{"compound": "zinc blende cadmium selenide", "space_group": "F-43m", "system": "(110) slab, 13.1 Å thick layer", "method": "PET-OMat-S (machine-learned potential)", "surface energy [J/m²]": 0.26}
{"compound": "PtCuAl2", "space_group": "P21", "method": "PBEsol", "lattice constant a [Å]": 4.739, "lattice constant b [Å]": 4.878, "lattice constant c [Å]": 4.832, "density [g/cm³]": 9.297, "mean distance to the nearest neighbour [Å]": 2.531, "β of the conventional cell [°]": 91.11}
{"compound": "rubidium carbonate (Rb2CO3)", "space_group": "P63/mcm", "system": "(10-11) slab, 6.1 Å thick layer", "method": "PBE0@PBE", "ionization energy [eV]": 4.93}
{"compound": "PtNiZn2", "space_group": "Pmmm", "system": "(110) slab, 6.4 Å thick layer", "method": "vdW-DF-cx", "density of states within about 0.2 eV of the Fermi level [states/eV per atom]": 0.490}
{"compound": "NbV2C3", "space_group": "Immm", "method": "PBE", "density of states within about 0.4 eV of the Fermi level [states/eV per atom]": 0.563, "energy of mixing from NbC and VC in the Fm-3m structure [meV/atom]": 58.49}
{"compound": "GaAl4P4As", "space_group": "R3m", "system": "(11-20) surface, 5.8 Å film", "method": "AM05", "ionization energy [eV]": 5.27}
{"compound": "TaSiC2", "space_group": "P63mc", "system": "(11-20) surface, 8.0 Å film", "method": "PBEsol", "surface energy [J/m²]": 2.06}
{"compound": "CoTi", "space_group": "Pm-3m", "system": "(110) surface, 6.2 Å film", "method": "PBEsol", "remark": "doubtful", "surface energy [J/m²]": 2.00}
{"compound": "sulvanite-type copper tantalum sulfide", "system": "Ni_Cu, 1 out of 12", "method": "PBEsol", "net spin moment of the cell [μB]": 1, "largest spin moment on one atom [μB]": 0.588}
{"compound": "GST124 (GeSb2Te4)", "space_group": "R-3m", "system": "Ga_Ge, 1 out of 4", "method": "r2SCAN", "lattice constant a [Å]": 4.301, "lattice constant c [Å]": 39.00, "mean distance from the doped site to its 6 nearest neighbours [Å]": 2.922, "change in volume per atom [%]": -0.356}
{"compound": "CdZn3O4", "space_group": "Pm", "method": "r2SCAN", "theoretical band gap [eV]": 0.74, "experiment": "CdZn3O4 (alloy, P63mc): band gap 2.46 eV (film, near-band-edge luminescence)"}
{"compound": "Ba4Cl5F3", "space_group": "Pm", "method": "PBEsol", "electron effective mass [electron masses]": 0.88}
{"compound": "zinc blende aluminum phosphide", "space_group": "F-43m", "method": "HSEsol", "theoretical widest gap near the Fermi level [eV]": 2.235, "theoretical gap between filled and empty levels [eV]": 2.235, "experiment": "band gap 2.45 eV (zincblende, 298 K, indirect)"}
{"compound": "ordered Ta0.25Nb0.75", "space_group": "Fm-3m", "method": "PET-OMAD-S (machine-learned potential)", "volume [Å³ per atom]": 17.6}
{"compound": "ordered AlP0.75As0.25", "space_group": "R3m", "method": "MACE-MPA-0 (machine-learned potential)", "shear modulus (Hill average) [GPa]": 41.95, "Young's modulus (Hill average) [GPa]": 109.5, "elastic constant C11 [GPa]": 159.7, "elastic constant C12 [GPa]": 65.30, "elastic constant C13 [GPa]": 55.06, "elastic constant C33 [GPa]": 172.3}
{"compound": "Bi2InSbTe6", "space_group": "Cm", "system": "2D form, 2 monolayers", "method": "PBE+D3(BJ)", "remark": "doubtful", "ionization energy [eV]": 4.99}
{"compound": "HfSeTe", "system": "2D form, in-plane strain εxx = εyy = +2.4%", "method": "PW91", "work function [eV]": 4.96}
{"compound": "AgAl6", "space_group": "C2/m", "method": "MACE-MPA-0 (machine-learned potential)", "volume [Å³ per atom]": 16.7}
{"compound": "InSbSeTe2", "space_group": "R3m", "method": "PBE+D3(BJ)", "lowest optical phonon at the zone centre (negative if imaginary) [cm⁻¹]": 43.59}
{"compound": "cubic strontium fluoride", "space_group": "Fm-3m", "system": "(111) slab, 13.3 Å thick layer", "method": "PBEsol", "mean distance to the nearest neighbour [Å]": 2.483, "distance between the film's outermost nuclei [Å]": 11.61, "shortest distance between two atoms [Å]": 2.477}
{"compound": "In2BAs3", "space_group": "Cm", "method": "PBEsol", "theoretical band gap [eV]": 0.00}
{"compound": "GaScAl2B2N6", "space_group": "Cm", "method": "PBE", "remark": "doubtful: the cell and its end members may not have kept one structure", "energy of mixing from GaAl3B2N6 and GaSc3B2N6 in the Cm structure [meV/atom]": -26.61}
{"compound": "InAuSb2", "space_group": "P3m1", "method": "PET-OMat-S (machine-learned potential)", "volume [Å³ per atom]": 33.1}
{"compound": "SnHfO4", "space_group": "I41md", "system": "(110) surface, 9.7 Å film", "method": "PET-OMat-S (machine-learned potential)", "surface energy [J/m²]": 1.19}
{"compound": "NiFe", "space_group": "P-6m2", "system": "(11-20) slab, 4.9 Å thick layer", "method": "PET-OMat-S (machine-learned potential)", "surface energy [J/m²]": 2.39}
{"compound": "ordered MoS0.5Se1.5", "space_group": "P3m1", "system": "Se_Mo[0] (next to 6 Se), 24-atom supercell", "method": "r2SCAN+D3(BJ)", "mean outward shift of the defect site's first shell of neighbours [Å]": 0.093, "largest shift of a host atom [Å]": 0.220}
{"compound": "FeMo2", "space_group": "P-3m1", "system": "(11-20) surface, 8.7 Å film", "method": "PBEsol", "surface energy [J/m²]": 2.86}
{"compound": "AlB2-type magnesium diboride", "system": "O_B, 1 out of 16", "method": "SevenNet-l3i5 (machine-learned potential)", "substitution energy [eV]": -1.82}
{"compound": "nickel disilicide (NiSi2)", "space_group": "Fm-3m", "method": "LDA (VWN)", "density of states within about 0.2 eV of the Fermi level [states/eV per atom]": 0.303, "mean Fermi velocity [10⁵ m/s]": 6.996}
{"compound": "Bi3SbTe6", "space_group": "Cm", "system": "2D form, 2 monolayers", "method": "rev-vdW-DF2", "cleavage energy [J/m²]": 0.35}
{"compound": "AgCuIn4", "space_group": "I422", "method": "PBEsol", "formation energy [eV per atom]": -0.02}
{"compound": "2H-SnS2", "space_group": "P-3m1", "system": "N substituting for S, under +1.6% of biaxial strain in the (0001) plane, 1 in 18", "method": "HSE06@PBE", "theoretical gap between filled and empty levels [eV]": 1.262, "net spin moment of the cell [μB]": 1, "largest spin moment on one atom [μB]": 0.276}